DFT results

Crystal & Space group & Case & Functional & Remark & Result & experiment \\
\hline
titanium oxide TiO₂ & P2₁/m & - & r2SCAN meta-GGA & - & formation enthalpy -3.26 eV/atom & TiO2 (tetragonal (γ)): formation enthalpy = -944 kJ/mol (298 K) \\
YPtSb & F-43m & - & HSEsol & - & computed direct band gap 1.04 eV; mass density 9.77 g/cm^3; formation energy ΔE_cp relative to the most competing phases -202 meV per atom & band gap = 0.16 eV (high-temperature resistivity) \\
Sc4SiTe3 & P63/mmc & element: Te & r2SCAN+rVV10, harmonic & - & r2SCAN+vdW rms vibrational amplitude of Te per Cartesian direction at 298 K 0.0827 angstrom & - \\
niobium aluminum carbide Nb₄AlC₂ & P6₃/mmc & - & r2SCAN meta-GGA & - & mass density 6.98 g/cm^3; formation energy ΔE_cp relative to the most competing phases -5 meV per atom; cohesive energy of the solid 6.97 eV/atom; density of states at the Fermi level 0.25 per eV per atom & - \\
Ta₈Os intermetallic & I4/mmm & - & Eliashberg theory (on r2SCAN's linear response, with PBEsol's spin-orbit correction) & - & intrinsic coherence length ξ_0 151.6 nm; λ⟨ω²⟩ (r2SCAN, with any SOC correction) 151 meV²; logarithmic average phonon frequency ω_log in r2SCAN, including any spin-orbit correction 13.6 meV & - \\
B1 CdS & - & - & HSE06+D3 & - & ω_max(Γ) in HSE06 without LO-TO splitting 155 cm^-1; fraction of the total IR intensity in the strongest line (HSE06) 100 %; HSE06 integrated intensity of the strongest infrared band 975 km/mol per formula unit; total IR intensity per unit volume (HSE06) 25.10 km/mol per Å³; position of the strongest IR peak (HSE06) 155 cm^-1 & CdS (F-43m): highest zone-centre phonon = 246 cm⁻¹ (film, 4.1 nm, 100 K, in situ resonant Raman) \\
manganese tantalum sulfide MnTa₃S₆ & P6₃22 & - & r2SCAN+rVV10 & - & formation enthalpy -1.29 eV/atom & - \\
Mo3Te4 & R-3 & (10-11) surface & r2SCAN meta-GGA & - & surface energy 0.27 J/m² & - \\
Zn₂SiTe₄ & I4̄2m & - & r2SCAN+rVV10 & - & mass density 5.33 g/cm^3; formation energy ΔE_cp relative to the most competing phases 13 meV per atom; cohesive energy of the solid 2.93 eV/atom & - \\
hafnium zirconium oxide Hf₃ZrO & Cm & - & r2SCAN, with independent particles & - & imaginary part of the film's refractive index at 365 nm 2.78; film refractive index at 365 nm 2.15 & - \\
rubidium rhodium fluoride Rb₃RhF₆ & Fm3̄m & - & the Bethe-Salpeter equation for an X-ray absorption spectrum (on r2SCAN's bands) & - & σ_abs at the first F K-edge XAS peak (BSE) 1.44 Mb & - \\
bismuth indium oxide Bi₅In₂O₁₂ & C2/m & - & r2SCAN meta-GGA & - & shear modulus 35 GPa; Young's modulus 95 GPa & - \\
Ti₂WIn intermetallic & Fm3̄m & - & r2SCAN meta-GGA & - & volume 17.1 Å³ per atom & - \\
La₄Pb₂I₂Cl & P3̄m1 & - & anisotropic Eliashberg theory in r2SCAN & - & anisotropic Eliashberg T_c (r2SCAN) 0.0 K & - \\
Ca₃Ir₂Sn₂ intermetallic & Pbcm & - & r2SCAN+rVV10 & - & magnetic moment per atom 0.00 μ_B/atom & - \\
KCrV2O7 & P2/c & - & r2SCAN+U & the magnetic order is undecided & magnetic moment per atom 0.27 μ_B/atom & - \\